Q: What does DFT-LDA give for CoPt₂Cu₃ (Pmmm, No. 47) (+0.5% (001) biaxial strain)?
A: The volume is 12 Å3/atom.

Task: estimate the r2SCAN meta-GGA result for Ta3WAs4 (P-1).
Answer: volume 17 Å3/atom

Q: What does GAM give for ordered Hg₀.₈Zn₀.₂Se₀.₂Te₀.₈ (R3m, No. 160) (uniaxial [0001] strain of -0.5%)?
A: The volume is 36 Å3/atom.

Q: What does MACE-MPA-0 (machine-learned potential) give for KMnVF₆ (P312, No. 149)?
A: The volume is 17 Å3/atom.

Task: estimate the MACE-MPA-0 (machine-learned potential) result for rocksalt barium monosulfide.
Answer: volume 34 Å3/atom
In experiments on it, the volume is 32.58 Å³/atom (diffraction).

Q: What does HSE06 hybrid DFT give for VNi₅ (C2/m, No. 12)?
A: The volume is 11 Å3/atom.

Q: What does SevenNet-l3i5 (machine-learned potential) give for CdAlSbTe (R3m)?
A: The volume is 33 Å3/atom.

Q: What does DFT-LDA give for C₄H₄GaI₃N₂ (P-1, No. 2) (2 GPa)?
A: The volume is 16 Å3/atom.
As measured, C4H4GaI3N2 (P-1) at ambient pressure has a volume of 19.56 Å³/atom (123 K, diffraction).

Task: estimate the HSEsol result for Gd2Ni2In (P4/mbm).
Answer: volume 20 Å3/atom

Q: What does r2SCAN meta-GGA give for In₅AlSb₆ (Pm, No. 6)?
A: The volume is 34 Å3/atom.

Q: What does B3LYP give for Mg₂BO₃F (R-3c, No. 167)?
A: The volume is 16 Å3/atom.
When Mg2BO3F (Pnma) is measured, the volume is 9.69 Å³/atom (diffraction).

Q: What does r2SCAN meta-GGA give for Cu₃AgZn₂Si₂Se₈ (C2, No. 5)?
A: The volume is 22 Å3/atom.